According to r2SCAN+rVV10, TeSe (P212121) has an electron effective mass along the c axis of 0.23 m0, an effective mass of electrons along the crystallographic a axis of 0.94 m0 and an electron mass parallel to the b-axis of 10 m0.
According to r2SCAN, Hf$_2$Ni (No. 12) has a volume-normalised absorption cross-section of a small spherical particle in water over 400–700 nm of 15 μm²/μm³ and a volume-normalised absorption cross-section of a small spherical particle in water over 700–1350 nm of 4.2 μm²/μm³.
According to r2SCAN, ErCoC2 (Amm2) has a shear modulus of elasticity of 107 GPa, a tensile modulus of 270 GPa, a Poisson ratio (ν) of 0.26, a density ρ of 8.98 g cm⁻³, a modulus of hydrostatic compression of 177 GPa and a universal elastic anisotropy (A$_U$) of 0.46.
At the r2SCAN+rVV10 level, TlBaUSe$_4$ (No. 107) shows an electron effective mass m$_n$* (density of states) of 7.5 m0, an effective density of states in the conduction band at 300 K of 5.2e+20 per cm³, a gap to the next-higher conduction band in the same spin channel of 0.00 eV, an effective mass (holes) of 0.79 m0, a density-of-states mass m$_d$* for holes of 1.3 m0 and an effective density of states at the valence band edge at 300 K of 3.8e+19 per cm³.
At the r2SCAN+U level, NaInNpBr$_6$ (No. 163) shows a nearest-neighbour bond length d(Np–Br) of 2.78 Å, a nearest-neighbour bond length d(Na–Br) of 2.97 Å and a nearest-neighbour bond length d(In–Br) of 3.26 Å.
At the r2SCAN level, La$_6$RuGe$_2$ (No. 189) shows a formation energy per atom of -0.59 eV/atom.
At the r2SCAN level, Fe$_5$B$_2$ (No. 65) shows a mean interband ε″ (800–2500 nm) of 38.
According to r2SCAN, Ca$_4$Ag$_2$In (No. 194) has an interband ε$_2$ at 3 eV of 5.4 and an interband ε$_2$ at 5 eV of 3.4.
According to r2SCAN shifted to the HSE06 gap with spin–orbit coupling, NaTlPb$_2$Br$_6$ (No. 146) has a calculated absorption edge offset above E$_g$ of 0.04 eV, a direct absorption onset at α = 10 μm⁻¹ of 3.13 eV, an α at 589 nm (direct transitions only) of 0.00 per μm and an ideal solar cell efficiency η (thickness L = 0.5 μm, direct absorption) of 13.5 %.
According to r2SCAN, BiSc8S4 (I4/m) has an elastic stiffness constant C$_{11}$ of 111 GPa, an elastic stiffness constant C$_{12}$ of 65.3 GPa, an elastic stiffness constant C$_{13}$ of 59.3 GPa, an elastic stiffness constant C$_{33}$ of 148 GPa, an elastic stiffness constant C$_{44}$ of 43.0 GPa and an elastic stiffness constant C$_{66}$ of 31.8 GPa.
At the r2SCAN with spin–orbit coupling level, Ba$_5$Bi$_5$O$_{13}$ (No. 5) shows a spin splitting of the valence band of 93 meV, a valence-band linear Rashba/Dresselhaus spin-splitting coefficient of 0.84 eV Å, a magnitude of the conduction-band spin splitting of 110 meV and a CB spin-splitting coefficient α of 1.0 eV Å.
According to r2SCAN+U, Mg$_3$Fe$_3$(AsO$_4$)$_4$ (No. 14) has an effective mass of electrons at an angle of 17° to the normal of the ab plane of 0.44 m0, an electron mass parallel to the b-axis of 0.45 m0 and a m$_e$* at 17° from a of 0.47 m0.
Measurements on Cs2Nb4O11 (orthorhombic antiferroelectric low-temperature phase, Pnna) find a band gap of 3.55 eV (single crystal, 300 K, spectroscopic ellipsometry). According to HSE06, Cs$_2$Nb$_4$O$_{11}$ (No. 74) has a calculated electronic band gap of 4.58 eV.
According to r2SCAN+rVV10, KLaTeS (No. 160) has an occupied Te 5s band center relative to the valence band maximum of -9.50 eV, a number of electrons in occupied 5p states per Te atom of 4.8, an occupied Te 5p band center relative to the valence band maximum of -1.06 eV, a number of electrons in occupied 3p states per S atom of 4.9 and an occupied S 3p band center relative to the valence band maximum of -2.08 eV.
According to r2SCAN, AgMnZrS$_4$ (No. 74) has an EFG V$_{zz}$ (Ag) of 2.85 ×10²¹ V/m², a quadrupole asymmetry parameter for silver of 0.79, an EFG V$_{zz}$ (Mn) of -1.26 ×10²¹ V/m², a quadrupole asymmetry parameter for manganese of 0.09, an absolute value of eQV_zz/h at the manganese nucleus of 10.0 MHz and a maximum manganese nuclear quadrupole resonance (NQR) frequency of 3.00 MHz.
According to r2SCAN, Ca$_3$Rh$_7$Zn$_2$ (No. 166) has a volume-normalised absorption cross-section of a small spherical particle in water over 400–700 nm of 16 μm²/μm³ and a volume-normalised absorption cross-section of a small spherical particle in water over 700–1350 nm of 3.1 μm²/μm³.
At the r2SCAN+rVV10 shifted to the HSE06 gap level, C$_{12}$H$_{26}$N$_6$O$_8$ (No. 2) shows a refractive index n (λ → ∞) of 1.62, a clamped-ion dielectric permittivity ε(∞) of 2.61, a n(589 nm) of 1.63, an optical anisotropy Δn in the long-wavelength limit of 0.236, a birefringence value (Δn) at λ = 589 nm of 0.247 and an Abbe number V$_d$ of 58.
According to r2SCAN with spin–orbit coupling, Cs$_2$YbBrCl$_3$ (No. 107) has a spin splitting of the valence band of 0.00 meV and a magnitude of the conduction-band spin splitting of 0.00 meV.
According to r2SCAN, ScZr$_3$C$_4$ (No. 13) has a compression modulus of 210 GPa.
According to r2SCAN, Ra$_3$TcO$_6$ (No. 12) has a formation energy per atom of -2.38 eV/atom.
At the r2SCAN level, Mo2Cr (Cmcm) shows a Mo 4d PDOS at E$_F$ (states/eV/Mo atom) of 0.31 and a Cr 3d PDOS at E$_F$ (states/eV/Cr atom) of 0.36.
At the r2SCAN level, CaRh2CuB (P4/mmm) shows a nearest-neighbour bond length d(Cu–B) of 2.02 Å, a nearest-neighbour bond length d(Rh–B) of 2.09 Å and a nearest-neighbour bond length d(Ca–Rh) of 2.91 Å.
According to r2SCAN, SrPd$_6$As$_2$ (No. 123) has an EFG V$_{zz}$ (Sr) of -3.70 ×10²¹ V/m², a quadrupole asymmetry parameter for strontium of 0.00, an absolute value of eQV_zz/h at the strontium nucleus of 27.3 MHz, a maximum strontium nuclear quadrupole resonance (NQR) frequency of 4.55 MHz, an EFG V$_{zz}$ (As) of 13.2 ×10²¹ V/m² and a quadrupole asymmetry parameter for arsenic of 0.00.
At the r2SCAN level, Zr$_2$Zn$_3$Sn (No. 69) shows an EFG V$_{zz}$ (Sn) of 5.01 ×10²¹ V/m² and a quadrupole asymmetry parameter for tin of 0.04.